First-principles data

| formula | symmetry | case | functional | remark | result | experiment |
|---|---|---|---|---|---|---|
| tungsten vanadium tin sulfide WV2SnS8 | P2/m | - | HSE06+D3(BJ) | doubtful: the cell isn't fully relaxed | DOS within ~0.4 eV of EF 0.184 states/eV per atom; spin polarization around the Fermi energy -16.26 %; largest local magnetic moment (spin contribution) 1.709 Bohr magnetons | - |
| U-Ir-Tl-In compound U4Ir4TlIn | P4/m | +0.75% biaxial strain in the (001) plane | DFT-r2SCAN | - | net magnetic moment μ 0.78 μ_B/atom | - |
| B2Ga5N8Sc | P3m1 | - | DFT (LDA) | doubtful: it includes the strain energy of another functional's geometry | E_form -1.01 eV atom⁻¹ | - |
| yttrium indium gallium arsenide YIn2Ga2As5 | Immm | - | MACE-MPA-0 (machine-learned potential) | - | E_form -0.25 eV atom⁻¹ | - |
| 3C-CSi | - | +1% biaxial strain in the (111) plane | DFT-PBEsol | - | electron effective mass 0.29 m0 | unstrained CSi (zincblende, F-43m): electron mass = 0.31 m_e |
| Bi3O2Se3 | I4/mmm | at 4 GPa | r2SCAN+D3(BJ) | - | lattice parameter a 3.972 Å; c 43.39 Å; crystal density 8.691 g/cm^3; mean distance to the closest neighbouring atom 2.468 Å; minimum distance from O to its nearest neighbors 2.342 Å; longest O–X distance (X = first-shell neighbor) 2.344 Å | - |
| yttrium iridium boride Y2Ir6B | Fm-3m | - | DFT-r2SCAN | - | DOS within ~0.2 eV of EF 0.427 states/eV per atom | - |
| Hg5S2Se2Te | C2/m | - | PET-MAD-S 1.6 (machine-learned potential) | without LO-TO splitting | top zone-centre optical mode 238 cm⁻¹ | - |
| scandium titanium selenide Sc4TiSe3 | Cmmm | - | DFT-PBEsol | not the ground state | DOS within ~0.2 eV of EF 0.755 states/eV per atom; spin polarization around the Fermi energy 9.32 %; largest local magnetic moment (spin contribution) 1.614 Bohr magnetons | - |
| Fr2PtF6 | Fm-3m | - | PET-MAD-S 1.6 (machine-learned potential) | - | speed of sound (longitudinal, polycrystalline) 2.679 km/s; aggregate shear-wave velocity VS 1.509 km/s; elastic Debye temperature θD 182.1 K | - |
| scandium indium sulfide ScInS2 | R3m | at 1 GPa | vdW-DF2 | - | volume per atom 24.4 Å³ per atom | - |
| MnCoPd2Ge8 | I4mm | - | DFT-r2SCAN | not the ground state | net magnetic moment μ 0.29 μ_B/atom | - |
| potassium indium sulfide KInS2 | Pccn | on the lattice of AgInS2 | DFT-HSE06 | doubtful: a control may not isolate what it is meant to, or may not be quite as described | calculated min. direct gap 2.573 eV; median photon energy of the optical transitions 6.853 eV | - |
| Co-Pt compound Co3Pt2 | P-3m1 | +1.5% biaxial strain in the (0001) plane | SOGGA11 | - | DOS within ~0.2 eV of EF 1.149 states/eV per atom; spin polarization around the Fermi energy -40.74 %; largest local magnetic moment (spin contribution) 1.877 Bohr magnetons; ΔE vs. the undeformed cell 7.776 meV/atom; mean in-plane normal stress in the tension-positive convention 6.112 GPa | - |
| La-Zn-Al compound La2Zn5Al3 | P-4m2 | - | DFT-HSE06 | doubtful | DOS within ~0.2 eV of EF 0.320 states/eV per atom | - |
| Co6Ge4Si2Zr | P-6m2 | - | DFT-r2SCAN | doubtful: it includes the strain energy of another functional's geometry | E_form -0.30 eV atom⁻¹ | - |
| zircon (O4SiZr) | - | - | DFT-r2SCAN | - | elastic stiffness coefficient c33 480.3 GPa; elastic stiffness coefficient c44 110.3 GPa; Poisson's ratio (Voigt–Reuss–Hill average) 0.296; speed of sound (longitudinal, polycrystalline) 8.947 km/s; aggregate shear-wave velocity VS 4.815 km/s; elastic Debye temperature θD 720.5 K | C33 = 490 GPa (zircon), C44 = 113.6 GPa (zircon, single crystal, set iii of three), Poisson's ratio = 0.25 (zircon, 298 K), longitudinal speed of sound = 8.935 km/s (zircon, single crystal, 298 K, Hill average from single-crystal elastic constants, ultrasonic pulse), transverse speed of sound = 4.828 km/s (zircon, single crystal, 298 K, Hill average from single-crystal elastic constants, ultrasonic pulse), Debye temperature = 718 K (single crystal, from elastic constants, mean sound speed from measured single-crystal elastic constants) |
| Ti-Co-Al compound TiCo6Al6 | Immm | - | PET-OMat-S (machine-learned potential) | without LO-TO splitting | top zone-centre optical mode 412 cm⁻¹ | - |
| K2NaBi | P63/mmc | - | DFT-HSE06 | - | calculated min. direct gap 0.380 eV; arithmetic mean of the Voigt and Reuss shear moduli 9.24 GPa; Young's modulus (Voigt–Reuss–Hill average) 22.63 GPa; elastic stiffness coefficient c11 29.41 GPa; elastic stiffness coefficient c12 8.53 GPa; elastic stiffness coefficient c13 5.72 GPa | - |
| Al2Ga6S3Se5 | P3m1 | at 3 GPa | evGW0@r2SCAN | - | calculated min. direct gap 2.829 eV | - |
| Ru-Pt-Ni-Al compound Ru3PtNiAl5 | P4mm | - | rev-vdW-DF2 | - | DOS within ~0.2 eV of EF 0.419 states/eV per atom | - |
| Cd2Se3TeZn2 | C2 | +0.5% biaxial strain in the (001) plane | evGW0@r2SCAN | - | calculated min. direct gap 1.780 eV | - |
| ZrSeTe | P21/m | at 4 GPa | r2SCAN+D3(BJ) | - | volume per atom 25.7 Å³ per atom | - |
| Y-Sc-Ti-Co compound YScTi4Co2 | Pm | - | DFT-r2SCAN | - | lattice parameter a 5.974 Å; b-axis lattice constant 3.132 Å; c 7.758 Å; crystal density 5.159 g/cm^3; mean distance to the closest neighbouring atom 2.478 Å; angle β between the conventional lattice vectors a and c 100.7 deg | - |